Calculated properties

Pb1 Th1 (space group I41/amd) by DFT-r2SCAN -> average volume per atom 30.8 A^3/atom; vs experiment: volume = 29.15 Å³/atom (diffraction)
Ta2V3W (space group R-3m) by DFT-r2SCAN -> average volume per atom 15.5 A^3/atom
K3 S3 Ti1 (space group C2/m) by r2SCAN+rVV10 -> average volume per atom 28.2 A^3/atom
Ba1 Se3 Y2 (space group P-3m1) by r2SCAN+rVV10 -> average volume per atom 26.9 A^3/atom